Calculations on CrB-type YSi with BLYP yield a cell volume per atom of 22.6 A^3/atom. Calculations on tetragonal WSi2 with PET-OMATPES (a learned potential that was trained on r²SCAN), at its own relaxed structure and not DFT's yield a cell volume per atom of 13.4 A^3/atom. Experimentally, WSi2 (I4/mmm) has a volume of 13.48 Å³/atom (diffraction). Calculations on orthorhombic LaAu (space group Pnma) with r2SCAN meta-GGA yield a cell volume per atom of 27.7 A^3/atom. With vdW-DF2, we obtain for orthorhombic LuNiSi3 (space group Cmmm) a cell volume per atom of 16.9 A^3/atom. With SCAN, we obtain for Cu3N (space group Pm-3m) a cell volume per atom of 13.4 A^3/atom. When Cu3N (Pm-3m) is measured, the volume is 13.87 Å³/atom (diffraction). With SCAN, we obtain for orthorhombic AlO(OH) (space group Pmn2_1) a cell volume per atom of 7.0 A^3/atom. Experiment gives it a volume of 7.05 Å³/atom (diffraction). Calculations on Cs2TlAgBr6 (space group Fm-3m) with BLYP yield a cell volume per atom of 39.2 A^3/atom. With vdW-DF2, we obtain for monoclinic H4B2O4 (space group P2_1/c) a cell volume per atom of 9.5 A^3/atom. As measured, it has a volume of 8.98 Å³/atom (273 K, diffraction). Calculations on YFe3 (space group R-3m) with r²SCANh yield a cell volume per atom of 16.2 A^3/atom. Calculations on YB4 (space group P4/mbm) with BLYP yield a cell volume per atom of 10.4 A^3/atom. When it is measured, the volume is 10.16 Å³/atom (diffraction). Calculations on TmPO4 (space group I41/amd) with r²SCAN, at 300 K with vibrations yield a cell volume per atom of 11.6 A^3/atom. As measured, it has a volume of 11.62 Å³/atom (diffraction). With RPBE, we obtain for rutile CoF2 a cell volume per atom of 12.7 A^3/atom. Experimentally, it has a volume of 11.68 Å³/atom (diffraction). With BLYP, we obtain for L12 Mn3Ir a cell volume per atom of 13.1 A^3/atom. With HSE06 hybrid DFT, we obtain for monoclinic Li2ZnSnSe4 (space group Pc) a cell volume per atom of 24.9 A^3/atom. Measurements on it find a volume of 24.45 Å³/atom (296 K, diffraction). Calculations on chalcopyrite ZnGeAs2 with HSE06+D3 yield a cell volume per atom of 21.8 A^3/atom. In the lab, it shows a volume of 22.40 Å³/atom (diffraction). Calculations on Re4Si7 (space group Cm) with rVV10 yield a cell volume per atom of 14.2 A^3/atom.